DFT results

Calculations on Cs₂KInBr₄ in P2/m with LDA (remark: doubtful: it includes the strain energy of another functional's geometry) yield a heat of formation of -1.7 eV atom⁻¹.

With PBEsol, we obtain for RuGe₂ in C2/m (under an applied pressure of 5 GPa) (remark: without LO-TO splitting) a highest optical phonon frequency at Γ of 349 cm-1.

Calculations on MgHfIrGa in F-43m with TM yield an atomic volume of 16 Å^3/atom.

Calculations on CoPtNiAl₃ in P4mm with LDA (remark: doubtful: it includes the strain energy of another functional's geometry) yield a heat of formation of -0.8 eV atom⁻¹.

With PET-MAD-S 1.6 (machine-learned potential), we obtain for Ge2Sn4SiC in Amm2 (-0.8% uniaxial strain along [100]) (remark: without LO-TO splitting) a highest optical phonon frequency at Γ of 513 cm-1.

Calculations on Ca₂H₃Br in P-3m1 with PBEsol yield a heat of formation of -1.0 eV atom⁻¹.

With QSGW, we obtain for aluminum tantalate in F-43m a computed direct band gap of 8.916 eV.

With optB88-vdW, we obtain for ScIn₂Al in P4/mmm (same cell size and shape as YIn₂Al) (remark: doubtful) a Fermi-surface average of vF of 5.741 10⁵ m/s.

Calculations on ordered AlAs₀.₄Sb₀.₆ in R3m with PBEsol yield a conduction-band effective mass of 0.11 m0.

Calculations on V₄GaGe in P4/mmm (biaxial ε∥ = +1%, (001) plane) with PBEsol (remark: without LO-TO splitting) yield a highest optical phonon frequency at Γ of 329 cm-1.

With rVV10, we obtain for ScInSb₂S₆ in R3m (biaxial ε∥ = +1.5%, (0001) plane) an E(ε) − E(0) of 3.832 meV per atom and an average in-plane stress (σxx + σyy)/2 (tensile > 0) of 1.688 GPa.

With optB88-vdW, we obtain for ordered Hf₀.₅Ti₀.₅SeTe in P3m1 (biaxial ε∥ = -1%, (0001) plane) a mean density of states in a window of roughly ±0.2 eV centred on EF of 0.313 states/eV per atom, an E(ε) − E(0) of 2.078 meV per atom and an average in-plane stress (σxx + σyy)/2 (tensile > 0) of -1.094 GPa.

Calculations on Li₂BaI₄ in C2/m with r2SCAN (remark: doubtful: two programs disagree under PBEsol) yield an atomic volume of 43 Å^3/atom.

Calculations on BaSrMgAs₂ in Cmc2₁ (under an applied pressure of 2 GPa) with HSE06 yield a computed energy band gap of 1.4 eV.

Calculations on K₂PbSnSb₂ in P3m1 (same cell size and shape as K₂PbSnAs₂) with LDA (remark: without LO-TO splitting) yield a highest optical phonon frequency at Γ of 203 cm-1.

With HSE12s, we obtain for TaW₃Mo₄ in Pmmm (remark: without LO-TO splitting) a highest optical phonon frequency at Γ of 278 cm-1.

Calculations on cubic diamond (carbon) (biaxial ε∥ = -2.4%, (110) plane) with AIREBO (force field) yield an atomic volume of 5 Å^3/atom. Experiment gives unstrained C (Fd-3m) a volume of 5.67 Å³/atom (diffraction).

Calculations on lanthanum tantalate in P2/c with PBEsol yield an atomic volume of 14 Å^3/atom. In the lab, LaTaO4 (Cmc21) shows a volume of 13.61 Å³/atom (diffraction).

Calculations on WPt₅Al₄ in P4/mmm with PBEsol (remark: without LO-TO splitting) yield a highest optical phonon frequency at Γ of 352 cm-1.

With HSE06, we obtain for Fe₃Ni₄Ge in P4/mmm (under an applied pressure of 8 GPa) (remark: doubtful: the cell isn't fully relaxed) a mean density of states in a window of roughly ±0.2 eV centred on EF of 0.292 states/eV per atom, a spin polarisation near the Fermi level of -17.10 % and a highest spin magnetic moment among all atomic sites of 3.476 Bohr magnetons.

Calculations on CdHfN₂ in R-3m with PBEsol (remark: doubtful: two programs disagree under PBEsol) yield a static dielectric constant of 66.

Calculations on NiAl7 in Fm-3m with EAM (force field) yield an atomic volume of 16 Å^3/atom.

With mBJ, we obtain for ordered In₀.₈Al₀.₂P in Imm2 a conduction-band effective mass of 0.15 m0.

Calculations on MoW₂Mn₆Pt₃ in C2/m with PBEsol yield a MoMn₂Pt–WMn₂Pt mixing energy (P4/mmm endmembers as reference) of 0.004 meV per atom, a ν (Hill average) of 0.270, a polycrystalline longitudinal elastic wave velocity vl of 5.715 km s⁻¹, a transverse acoustic velocity vT in polycrystalline form of 3.208 km s⁻¹ and an elastic Debye temperature θD of 453.2 K.